Computed values

crystal  space group  case  expt.  functional  remark  result
Ir2Co3Ni3  Pmm2, no. 25  (1+1) SL  -  PBEsol  -  ΔHf 0.02 eV per atom
CuAgAl2O4  R-3m, no. 166  (2+2) SL  -  BLYP  doubtful: it includes the strain energy of another functional's geometry  ΔHf -2.21 eV per atom
Mg4Ru2CuAg  P4/mmm, no. 123  (1+1) SL  -  HSE12s  -  K0 101 GPa
LaAg2In2  I4/mmm, no. 139  -  -  TM  -  ΔHf -0.30 eV per atom
Sc4Ag2MgCu  Amm2  1 + 1 superlattice  -  r²SCAN  -  ρ 5.053 g/cc; average nearest-neighbor distance 2.857 Å; unit cell dimension a 4.776 Å; lattice constant b 6.865 Å; unit cell dimension c 9.690 Å; mean bond length at the Mg site for 14-fold coordination 3.121 Å
TaPdPtNi  P4/nmm  1 + 1 superlattice  -  SevenNet-0 (machine-learned potential)  -  ΔHf -0.54 eV per atom
ordered Hf0.5Ti0.5Cl3  P-31m, no. 162  -  -  r2SCAN+D3(BJ)  -  ρ 3.686 g/cc; average nearest-neighbor distance 2.451 Å; unit cell dimension a 6.247 Å; unit cell dimension c 5.851 Å; mean bond length at the Cl site for 2-fold coordination 2.460 Å
Ta5Ru  C2/m  -  -  PBEsol  -  density of states within about 0.4 eV of the Fermi energy 0.731 states/eV per atom
TaCo2  Fd-3m, no. 227  -  -  PBEsol  -  ΔHf -0.26 eV per atom
Ca6Sn2O  P-3m1, no. 164  -  -  r²SCAN  -  ΔHf -1.20 eV per atom
SrMg2As2  I4/mmm  -  -  RPA@r2SCAN  -  ΔHf -1.00 eV per atom
RuO2  P42/mnm  -  -  LDA  -  density of states within about 0.4 eV of the Fermi energy 0.718 states/eV per atom
LaScPd2In2  P-3m1, no. 164  -  -  PET-OMAD-S (machine-learned potential)  -  isotropic shear modulus μ (Hill approximation) 13.94 GPa; isotropic Young's modulus in the Voigt–Reuss–Hill (VRH) scheme 39.44 GPa; elastic stiffness coefficient c11 135.5 GPa; elastic stiffness coefficient c12 114.3 GPa; elastic stiffness coefficient c13 53.50 GPa; elastic stiffness coefficient c33 71.25 GPa
ordered LaPdGa2Si0.5Ge0.5  Pmn21, no. 31  (2+2) SL  -  vdW-DF-C09  -  theoretical bandgap 0.00 eV
omega-molybdenum  -  -  -  r²SCAN  -  density of states within about 0.4 eV of the Fermi energy 1.122 states/eV per atom
ordered Sc0.5Al0.5N  Pmc21, no. 26  -  -  r2SCANh  -  strong-absorption edge at α = 10 × 10⁴ cm⁻¹ 4.202 eV; power reflection coefficient at 589 nm 18.03 %; RI at 589 nm 2.476; imaginary refractive index (589 nm) 0.000; RI at 193 nm 3.019; imaginary refractive index (193 nm) 1.152
BaPdAgBi2  P4/nmm, no. 129  -  -  PET-MAD-S 1.6 (machine-learned potential)  -  ΔHf -0.62 eV per atom
ordered Ba0.5Sr0.5Sb2  P-1, no. 2  (2+2) SL  -  LDA  -  density of states within about 0.4 eV of the Fermi energy 0.236 states/eV per atom
La2Ir3NiAs2P2  P-4m2  1 + 1 superlattice  -  PBEsol  -  ΔHf -0.91 eV per atom
CuIrAl10  Pmmm  1 + 1 superlattice  -  r²SCAN  -  ρ 4.820 g/cc; average nearest-neighbor distance 2.688 Å; unit cell dimension a 2.843 Å; lattice constant b 5.582 Å; unit cell dimension c 11.41 Å; mean bond length at the Ir site for 12-fold coordination 2.667 Å
LaCeAu2Sb2Bi2  Pmm2  1 + 1 superlattice  -  PBEsol+D3(BJ)  -  magnetization M 0.05 μ_B/atom
YBiO3  P3m1, no. 156  (1+1) SL  -  BLYP  -  electron band mass 0.46 m_e
Rb2CuP  Cmcm, no. 63  -  -  PBEsol  -  theoretical bandgap 1.04 eV
ordered Hf0.5Ti0.5Cr2  Pmma, no. 51  (2+2) SL  -  HSE06  -  theoretical bandgap 0.00 eV
ordered NbIrSi0.5Ge0.5  P-6m2, no. 187  -  -  PBEsol  -  volume 14.9 Å³ per atom
Ba2OTe  P4/nmm, no. 129  -  -  AM05  doubtful: it includes the strain energy of another functional's geometry  ΔHf -2.15 eV per atom
Ta2NbW3  R-3m, no. 166  -  -  PBEsol  -  Debye temperature ΘD from the average sound velocity 309.7 K
ordered In0.25Al0.5Ga0.25As0.25P0.25Sb0.5  P1, no. 1  (1+1) SL  -  HSE06  -  ρ 4.631 g/cc; average nearest-neighbor distance 2.488 Å; unit cell dimension a 5.958 Å; lattice constant b 5.965 Å; unit cell dimension c 7.251 Å; mean bond length at the P site for 4-fold coordination 2.440 Å
Co4NiPt  P21/m, no. 11  (4+4) SL  -  EAM (force field)  -  isotropic shear modulus μ (Hill approximation) 58.56 GPa; isotropic Young's modulus in the Voigt–Reuss–Hill (VRH) scheme 158.9 GPa; Hill-averaged Poisson ratio 0.357; longitudinal wave velocity of the polycrystalline aggregate 4.747 km/s; polycrystalline transverse sound velocity 2.238 km/s; Debye temperature ΘD from the average sound velocity 331.4 K
SnPbTe2  P-6m2  2 + 2 superlattice  -  PET-MAD-S 1.6 (machine-learned potential)  -  volume 34.3 Å³ per atom
TlAgS  P4/nmm, no. 129  -  -  MN12-L  -  electron band mass 0.22 m_e
Cu3Au-type TiIr3  -  -  volume 14.21 Å³/atom (diffraction)  r2SCAN+rVV10  -  volume 14.2 Å³ per atom